DFT results

Formula, Symmetry, System, Functional, E_form [eV per atom], measured
Ga₂Al₅, R3̄m, -, DFT-r2SCAN, 0.1, -
GaAl₃N₄, P4̄3m, -, DFT-r2SCAN, -1.4, -
DyCuAu, I4mm, -, DFT-PBEsol, -0.5, -
Zn₅Ga₁₂O₂N₁₄, Pnnm, -, DFT-r2SCAN, -0.6, -
LiTiOF, Cc, NSP calculation, DFT-r2SCAN, -2.5, -
TlCu₃In₆SiTe₁₃, R3, -, r²SCAN+rVV10, -0.3, -
TiNbTe, P4/nmm, -, r²SCAN+rVV10, -0.5, -
alpha-quartz GeO₂, -, -, B3LYP, -1.7, "formation enthalpy = -550 kJ/mol (298 K, thermochemical tables)"
Au₃NbTe₄, P2/m, -, r²SCAN+rVV10, -0.1, -
TiW₅Ru₃Sn, P4/nmm, -, DFT-r2SCAN, -0.2, -
CoBe₈Ga, R3m, -, DFT-PBEsol, 0.0, -
MgZn₄InAlO₈, P2₁/c, -, DFT-r2SCAN, -2.1, -
Mg₃ZnSb₈, C222, -, r²SCAN+rVV10, -0.2, -
TiTa2O6, P42/mnm, no spin, DFT-r2SCAN, -3.0, -
Hf₂Ti₃GeO₁₂, Pc, -, DFT-r2SCAN, -3.2, -
BaHfGeO₅, C2/c, -, DFT-r2SCAN, -3.0, -
TiN₂O₂F₆, P3̄m1, -, r²SCAN+rVV10, -2.0, -
NaCu₂VS₄, P4̄2m, -, DFT-r2SCAN, -0.9, -
SrZn(CN₂)₂, Ccce, -, r²SCANh, -0.5, -
AlSnPO₆, P312, -, DFT-r2SCAN, -2.3, -
HgZnSiSe₄, I4̄, -, r²SCAN+rVV10, -0.5, -
BiTa₇O₁₉, P6̄c2, -, r²SCANh, -3.0, -
wurtzite BP, -, -, r²SCAN+rVV10, -0.5, "BP (cubic, F-43m): formation enthalpy = -27.6 kcal/mol (298 K)"
Sc₃ZrC₃O, Pm3̄m, -, DFT-r2SCAN, -1.4, -
NbSiTe, P4/nmm, -, r²SCAN+rVV10, -0.6, -
Sr₂HfSi₂O₈, R3̄m, -, r²SCAN+rVV10, -3.2, -
LuCu₆Ta₇O₂₂, C2, -, r²SCAN+U, -2.5, -
chalcopyrite CdGeAs₂, -, -, DFT-r2SCAN, -0.2, formation enthalpy = -64.8 kJ/mol
Cr₄RuC₄, R3m, -, DFT-r2SCAN, 0.1, -
PaOs₂, C222₁, -, DFT-r2SCAN, -0.3, -
CuBO2, I-42d, -, r²SCAN+U, -1.8, -
BeGa₂GeN₄, I4̄, -, r²SCAN+rVV10, -0.8, -